DFT results

| Formula | Space group | Case | Functional | Remark | Result | experiment |
|---|---|---|---|---|---|---|
| rhombohedral InTlCl₃ | R3 | - | SevenNet-0 (machine-learned potential) | - | lowest optical phonon at the zone centre (negative if imaginary) 24.71 cm⁻¹ | - |
| monoclinic Fe₃YLa₂Si₆ | C2/m | - | DFT (r2SCAN) | - | formation energy -0.5 eV per atom | - |
| 27R-silicon carbide | - | -1.5% strain applied along the [1-100] axis | SOGGA | - | volume 10 Å³ per atom | unstrained SiC (27-layer polytype, R3m): volume 10.34 Å³/atom (diffraction) |
| orthorhombic Al₂GaYN₄ | Pmm2 | - | hybrid DFT (HSE06) | - | calculated band gap 3.0 eV | - |
| cubic ZnPtZr₆ | Pm-3 | - | MACE-MPA-0 (machine-learned potential) | - | bulk modulus 106 GPa | - |
| Li3PSe3S | Cm | - | hybrid DFT (HSE06) | - | volume 22 Å³ per atom | - |
| SrZn2InSi | I4mm | - | DFT (LDA) | doubtful: it includes the strain energy of another functional's geometry | formation energy -0.3 eV per atom | - |
| Ge4Sn | R3m | - | DFT (r2SCAN) | - | density of states within about 0.2 eV of the Fermi level 0.031 states/eV per atom | - |
| monoclinic Sn₂GeSi | C2 | - | DFT (PBEsol) | - | lowest optical phonon at the zone centre (negative if imaginary) 50.34 cm⁻¹ | - |
| orthorhombic palladium diarsenide (PdAs₂) | Pnnm | - | DFT (PBEsol) | - | phonon-limited resistivity at 300 K 19 μΩ cm | - |
| trigonal TiSc₂N₃ | P-3m1 | - | rMS-RPBEl | - | formation energy -1.7 eV per atom | - |
| trigonal diphosphorus triselenide (P₂Se₃) | P-3m1 | - | r2SCAN+D3(BJ) | without LO-TO splitting | highest zone-center phonon 370 cm⁻¹ | - |
| hexagonal Ti₂TaC | P6₃/mmc | lattice parameters set to TaMo₂C values | DFT (PBEsol) | - | density of states within about 0.2 eV of the Fermi level 0.878 states/eV per atom | - |
| Cd4MgS5 | R3m | - | PET-OMat-S (machine-learned potential) | - | formation energy -0.8 eV per atom | - |
| t-lanthanum vanadate | - | at 1.5 GPa | TPSS | - | volume 15 Å³ per atom | LaVO4 (P21/c) at ambient pressure: volume 13.90 Å³/atom (293 K, diffraction) |
| tetragonal Ag₂Ba₂SeTeF₂ | P4mm | under biaxial strain of -1.5% in the (100) plane | optB88-vdW | - | energy relative to the unstrained cell 2.985 meV/atom; mean in-plane stress, positive in tension -1.359 GPa | - |